Simulation summary

Within DFT-r2SCAN, Ca₂MnIr₃ (R-3m) is found to have a cell volume per atom of 18 Å3/atom.

Within DFT-r2SCAN, the (201) surface of cordierite (Mg₂Al₄Si₅O₁₈) (remark: perhaps lowered by a distortion) is found to have a surface energy γ of 1.6 J/m2.

YIn₃N₄(010) (Cm) was studied in DFT-r2SCAN, where its valence band maximum below the vacuum level equals 4.6 eV.

Ho₄AlS₂ (Cmcm) was studied in r2SCAN+rVV10, where its ΔEf equals -1.5 eV/atom.

Hf₄CN₃ (P6₃/mmc) was studied in DFT-r2SCAN, where its density ρ equals 13.32 g/cc, its energy of cohesion equals 7.52 eV/atom and its density of states at the Fermi energy equals 0.232 per eV per atom.

Within r2SCAN+U, Y2CuGe4O12 (P-1) (remark: the magnetic order is undecided) is found to have a largest local moment of 0.74 μB, a μ0M of 0.05 T and a ferromagnetic stabilization energy relative to the lowest competing magnetic order of 0.0 meV per magnetic atom.

Ti3VC4 (Pm-3m) was studied in DFT-r2SCAN, where its bulk modulus equals 277 GPa.

Within r2SCAN+D4, C₁₈H₁₄O₂N₄ (C2/c) is found to have a shear modulus μ of 6 GPa and a Young's modulus E of 15 GPa.

Within DFT-r2SCAN, Ti₄Sn(013) (Imma) is found to have an E_vac − EF of 3.8 eV.

ordered Hg₀.₅Cd₀.₂₅Zn₀.₂₅S (I-42m) was studied in r2SCAN+rVV10, where its cell volume per atom equals 24 Å3/atom.

BaAl₃Si (I4mm) was studied in DFT-r2SCAN, where its bulk modulus equals 58 GPa.

Within DFT-HSE06, Gd₄SnSe₃ (I4/mmm) (remark: the magnetic order is undecided) is found to have a total magnetic moment per atom of 0.0 Bohr magnetons per atom.

As measured, AlN (F-43m) has a smallest direct gap of 5.93 eV (film, spectroscopic ellipsometry). Within DFT-HSE06, 3C-AlN is found to have a calculated lowest direct bandgap of 5.56 eV.

InAsO₄(213) (I4₁/a) was studied in DFT-r2SCAN, where its surface energy γ equals 0.8 J/m2.

Within DFT-r2SCAN, Lu3C2Bi (P63/mmc) is found to have a cell volume per atom of 19 Å3/atom.

ErPdGa₅ (P4/mmm) was studied in DFT-r2SCAN, where its ΔEf equals -0.5 eV/atom.

Within DFT-PBEsol, Hf2Ti3Ga4 (Cmcm) is found to have a cell volume per atom of 17 Å3/atom.

ThP₂S₆ (P4₂/m) was studied in DFT-HSE06, where its cell volume per atom equals 27 Å3/atom.

In experiments on SrFe12O19 (P63/mmc), the saturation moment per atom is 0.644 μB (magnetoplumbite). Within r2SCANh, SrFe12O19 (P63/mmc) (remark: the magnetic order is undecided) is found to have a total magnetic moment per atom of 0.6 Bohr magnetons per atom.

Within DFT-r2SCAN, Al₄SiO₈ (C2/m) is found to have a shear modulus μ of 119 GPa and a Young's modulus E of 300 GPa.

The (112) surface of Hf4CuSi4 (C2/m) was studied in DFT-r2SCAN, where its E_vac − EF equals 4.2 eV.

Within diffusion Monte Carlo on cohesion (with LDA's fixed nodes, against r2SCAN), CaO (Pm-3m) is found to have a DMC correction to E_coh of -0.20 eV/atom.

Ba(SH)₂ (P-3m1) was studied in r2SCAN+rVV10, where its density ρ equals 2.75 g/cc, its energy relative to competing phases equals 71 meV per atom and its energy of cohesion equals 3.67 eV/atom.

Within DFT-r2SCAN, YSc₂S₃ (P-3m1) is found to have a density ρ of 4.04 g/cc, an energy relative to competing phases of 22 meV per atom and a density of states at the Fermi energy of 0.49 per eV per atom.